DFT results

cubic GdPt2 (space group Fd-3m); r2SCAN+D4; cell volume per atom 18.7 A^3/atom [expt.: volume = 18.54 Å³/atom (diffraction)]
vysotskite (palladium(II) sulfide); DFT (PBEsol); formation energy per atom -0.44 eV atom⁻¹ [expt.: formation enthalpy = -18 kcal/mol (298 K)]
paraelectric antimony sulfide iodide; r2SCAN meta-GGA; cell volume per atom 32.0 A^3/atom [expt.: volume = 29.73 Å³/atom (diffraction)]
tetragonal thorium oxide telluride (space group P4/nmm); rev-vdW-DF2; formation energy per atom -2.74 eV atom⁻¹
rhombohedral Na3Li(SO4)2·6H2O (space group R3c); B3LYP; calculated smallest direct band-gap energy Eg,dir 7.11 eV
rutile MnF2 (space group P42/mnm); revTPSS; formation energy per atom -2.30 eV atom⁻¹ [expt.: formation enthalpy = -803 kJ/mol, or -2.77 eV/atom (298 K)]
CdI2-type tin(IV) selenide; vdW-DF2; cell parameter a 4.044 Å; c-axis length 6.317 Å [expt.: a = 3.808, c = 6.129 Å (powder X-ray diffraction)]
kalininite (zinc thiochromite); r2SCAN+D4; cell parameter a 9.961 Å [expt.: a = 9.983 Å (spinel)]